r²SCAN gives baddeleyite-type TiO2 in P21/c, #14 a heat of formation of -3.3 eV/atom. Experimentally, TiO2 (phase not stated) has a formation enthalpy of -944.7 kJ/mol (298 K). r²SCAN predicts that Hg2Nb2O6Se in C2, #5 has a volume of 15 Å^3/atom. r²SCAN predicts that Ca3AsH3 in Pm-3m, #221 has a heat of formation of -0.6 eV/atom. r²SCAN gives ScRh4Ir in Cmmm a calculated E_gap of 0.0 eV. r²SCAN predicts that MnRhAl2 in P4/mmm, #123 has a magnetic moment of 0.6 μB/atom. r²SCAN gives elpasolite Cs2LiYCl6 in Fm-3m, #225 a volume of 29 Å^3/atom. Experiment gives it a volume of 28.82 Å³/atom (diffraction). r²SCAN gives Tl6UO12 in R-3, #148 a heat of formation of -1.3 eV/atom. r2SCAN+rVV10 gives CsClF in I4/mmm, #139 a heat of formation of -2.1 eV/atom.